Computed values

ordered W₀.₄Mo₀.₆S₀.₆Se₁.₄ (space group Cm), P(S) (site 3 of 3), 1 in every 6 substituted; rVV10 (remark: doubtful: it relaxed to a cell whose proportions differ from the given one's by over 8%); calculated maximum bandgap in the neighbourhood of the Fermi energy 0.653 eV; calculated occupied-unoccupied gap 0.000 eV
GaAlAsSb (space group R3m), neutral Ga-on-As antisite, 28-atom cell; LAK; calculated maximum bandgap in the neighbourhood of the Fermi energy 0.278 eV; calculated occupied-unoccupied gap 0.000 eV
ordered LiTa₀.₅Nb₀.₅O₃ (space group R3), Nb(Ta)×, 40 atoms/cell; GGA-PBE; calculated maximum bandgap in the neighbourhood of the Fermi energy 3.539 eV; calculated occupied-unoccupied gap 3.539 eV
CsCd₄As₃ (space group P4/mmm), Rb(Cs), 1 in every 4 substituted; PBE0@PBE; calculated maximum bandgap in the neighbourhood of the Fermi energy 1.218 eV; calculated occupied-unoccupied gap 1.218 eV
LiVO₃ (space group R3̄), Pb(Li), doped with 12.5% lead; GGA-PBE (remark: doubtful); calculated maximum bandgap in the neighbourhood of the Fermi energy 0.976 eV; vs expt.: undoped LiVO3 (C2/c): band gap 3.1 eV (powder, 295 K, diffuse reflectance)
ScInO₃ (space group R3c), V(O)×, 40 atoms/cell; HSEsol; calculated maximum bandgap in the neighbourhood of the Fermi energy 2.872 eV; calculated occupied-unoccupied gap 2.872 eV
CdAl₂O₄ (space group I4₁/amd), In(Cd), 1 in every 4 substituted; HSE06 hybrid DFT; calculated maximum bandgap in the neighbourhood of the Fermi energy 3.478 eV; calculated occupied-unoccupied gap 0.000 eV
CsRbIn2Te4 (space group C2); HSE06 hybrid DFT; calculated maximum bandgap in the neighbourhood of the Fermi energy 2.236 eV; calculated occupied-unoccupied gap 2.236 eV
MgNiO₂ (space group C2/m); B3LYP; calculated maximum bandgap in the neighbourhood of the Fermi energy 3.486 eV; calculated occupied-unoccupied gap 3.486 eV; largest local magnetic moment (spin contribution) 1.708 μ_B
orthorhombic SiSe2 (space group Ibam), neutral Si vacancy, 36-atom cell; PBE+D3(BJ); calculated maximum bandgap in the neighbourhood of the Fermi energy 1.244 eV; calculated occupied-unoccupied gap 1.244 eV; vs expt.: undoped SiSe2 (phase not stated): band gap 2.4 eV
CdZn2In2O6 (space group R3m), neutral Zn-on-In antisite (5-fold site), 44-atom cell; HSE06+D3(BJ) (remark: doubtful); calculated maximum bandgap in the neighbourhood of the Fermi energy 1.324 eV
cubic diamond (C); PBE0; calculated maximum bandgap in the neighbourhood of the Fermi energy 6.036 eV; calculated occupied-unoccupied gap 6.036 eV; vs expt.: band gap 5.5 eV (diamond)
ordered Si₀.₅Ge₀.₅ (space group R3̄m), S(Ge) (next to 3 Ge and 1 Si), 1 in every 16 substituted; GFN1-xTB (tight binding); calculated maximum bandgap in the neighbourhood of the Fermi energy 0.602 eV; calculated occupied-unoccupied gap 0.602 eV; vs expt.: Si0.5Ge0.5 (alloy, amorphous): optical gap 1.45 eV (film, hydrogenated a-Si,Ge:H, about 50 at.% Ge, glow discharge, Tauc plot)
Ta₂O₅ (space group Cmmm), Zr(Ta), doped with 25% zirconium; HSEsol; calculated maximum bandgap in the neighbourhood of the Fermi energy 2.739 eV; calculated occupied-unoccupied gap 0.372 eV; largest local magnetic moment (spin contribution) 0.287 μ_B; vs expt.: undoped Ta2O5 (phase not stated): band gap 4.0 eV (approximate)
KPd₂O₃ (space group R3̄m), Ba(K), 1 in every 8 substituted; HSEsol (remark: doubtful); calculated maximum bandgap in the neighbourhood of the Fermi energy 1.095 eV
MgTiTa₂O₈ (space group P2), Oᵢ×, 24 atoms/cell; GGA-PBEsol; calculated maximum bandgap in the neighbourhood of the Fermi energy 2.557 eV; calculated occupied-unoccupied gap 2.557 eV